{"compound": "BaNbP₂O₈", "space_group": "P-3m1, No. 164", "method": "SevenNet-0 (machine-learned potential)", "modulus of rigidity (Hill average) [GPa]": 17.22, "polycrystalline Young's modulus (Hill) [GPa]": 47.38, "elastic constant C11 [GPa]": 107.5, "elastic constant C12 [GPa]": 77.39, "elastic constant C13 [GPa]": 41.76, "elastic constant C33 [GPa]": 69.75}
{"compound": "nickel boride Ni₂B", "space_group": "Pnma, No. 62", "system": "(001) face, 9.3 Å slab", "method": "DFT-HSE06", "E_vac − E_F [eV]": 4.9}
{"compound": "intermetallic Mg₃PdGa₂Al₃", "space_group": "P31m, No. 157", "system": "neutral vacancy on the Al sublattice, 27-atom host supercell", "method": "DFT-HSE06", "electronic density of states near the Fermi level (within about 0.4 eV) [states/eV per atom]": 0.296}
{"compound": "wurtzite ZnS", "system": "Pt dopant on a Zn site, 1 of 18 replaced", "method": "DFT-PBEsol", "substitution energy E_sub [eV]": 3.2}
{"compound": "LiCaCoH6", "space_group": "F-43m", "system": "(110) surface, 9.4 Å film", "method": "DFT-HSE06", "vertical distance between the film's topmost and bottommost nuclei [Å]": 9.122, "shortest interatomic distance [Å]": 1.510}
{"compound": "K2MgSnTe4", "space_group": "I-42m", "method": "SOGGA", "remark": "without LO-TO splitting", "top zone-centre optical mode [cm^-1]": 249}
{"compound": "KCd2Zn2As3", "space_group": "R-3m", "method": "DFT-r2SCAN", "calculated direct band gap [eV]": 0.295}
{"compound": "cubic pyrochlore Ca₂Nb₂O₇", "system": "C dopant on an O site (next to 4 Ca), 1 of 28 replaced", "method": "DFT-PBEsol", "remark": "doubtful: the moment doesn't fit the electron count, so bands are partly filled on this k-mesh", "net spin magnetic moment per cell [μ_B]": 2.188, "maximum atom-resolved spin moment [μ_B]": 1.331}
{"compound": "TiSi2C3", "space_group": "P3m1", "system": "Zr substituting for Ti, 1 in 9", "method": "DFT-PBEsol", "substitution energy E_sub [eV]": 0.6}
{"compound": "Ca2Au3Zn6", "space_group": "P31m", "method": "HISS", "electronic density of states near the Fermi level (within about 0.4 eV) [states/eV per atom]": 0.333}
{"compound": "Au16Al7Ge", "space_group": "Fmmm", "system": "close pair", "method": "PET-OMAD-S (machine-learned potential)", "remark": "doubtful: the cells may differ in a second way, such as a distortion that only some of them made, so their differences needn't come from the stated change", "pair interaction energy (negative = attractive) [eV]": -0.079}
{"compound": "NbTi3O8", "space_group": "C2/m", "system": "In substituting for Ti (site 1 of 2), 1 in 12", "method": "DFT-r2SCAN", "electronic density of states near the Fermi level (within about 0.4 eV) [states/eV per atom]": 0.442}
{"compound": "molybdenum platinum carbide Mo₂PtC", "space_group": "P-3m1, No. 164", "system": "(10-10) face, 10.0 Å slab", "method": "r²SCAN+SOC", "E_vac − E_F [eV]": 4.2}
{"compound": "MgAg2AsS4", "space_group": "I-4", "method": "DFT-r2SCAN", "unit-cell edge length a [Å]": 5.818, "c lattice constant [Å]": 10.93}
{"compound": "intermetallic AgCu₄", "space_group": "P4/nmm, No. 129", "method": "HSE12s", "calculated E_g [eV]": 0.0}
{"compound": "tungstenite (WS₂)", "space_group": "P6₃/mmc, No. 194", "system": "2D slab, 1-layer-thick film", "experimental value": "WS2 (R3m): ionisation energy = 5.74 eV (film, 1 layer)", "method": "r²SCAN+rVV10", "ionization energy [eV]": 5.9}